HSE gives Lu$_6$As$_2$PSb$_3$ [C2/m] a mean atomic volume of 25.2 Å³/atom.
HSE predicts that AgInTe2O8 [C2/m] has a mean atomic volume of 17.4 Å³/atom.
r²SCAN gives InAl3P3As [P3m1] a mean atomic volume of 22.4 Å³/atom.
rSCAN predicts that NaAgPo [P4/nmm] has a mean atomic volume of 27.4 Å³/atom.
GGA-PBEsol gives lithium niobite (NbLiO$_2$) (+1% [11$\bar{2}$0] uniaxial strain) a mean atomic volume of 9.5 Å³/atom. When unstrained NbLiO2 (P63/mmc) is measured, the volume is 9.66 Å³/atom (diffraction).
PET-MAD-S 1.6 (machine-learned potential) predicts that AgCuAl [Ama2] has a mean atomic volume of 14.3 Å³/atom.
GGA-PBEsol gives SiC [I2$_1$2$_1$2$_1$] (10 GPa) a mean atomic volume of 10.3 Å³/atom. Measurements on SiC (R3m) at ambient pressure find a volume of 10.33 Å³/atom (diffraction).
EAM (force field) predicts that NiPdAg$_3$ [P2/m] (16 GPa) has a mean atomic volume of 14.1 Å³/atom.
r2SCAN+rVV10 gives InCrHf$_2$ [P4/mmm] a mean atomic volume of 18.7 Å³/atom.
HSEsol gives NiBa$_3$O$_4$ [R$\bar{3}$c] (+2.4% [11$\bar{2}$0] uniaxial strain) a mean atomic volume of 17.9 Å³/atom.
GGA-PBEsol predicts that Al$_2$Mo$_3$Ti$_2$Ta [C2] has a mean atomic volume of 15.6 Å³/atom.
r²SCAN predicts that Li$_2$CsTeBr [I4mm] has a mean atomic volume of 31.1 Å³/atom.
GGA-PBEsol gives PbB$_2$Se$_4$ [I422] a mean atomic volume of 21.5 Å³/atom.
r²SCAN gives ordered CsMg$_{0.5}$Cd$_{0.5}$P [P$\bar{4}$m2] a mean atomic volume of 29.6 Å³/atom.
GGA-PBEsol gives NaScBa$_2$O$_4$ [P4/mmm] a mean atomic volume of 18.4 Å³/atom.
LAK predicts that CoNiCuAl2 [P3m1] has a mean atomic volume of 13.4 Å³/atom.